SevenNet-0 (machine-learned potential) predicts that hcp elemental iron (space group P6$_{3}$/mmc, #194) has a mean atomic volume of 10.3 Å3/atom. Measurements on Fe (Im-3m) find a volume of 11.70 Å³/atom (8 K, diffraction).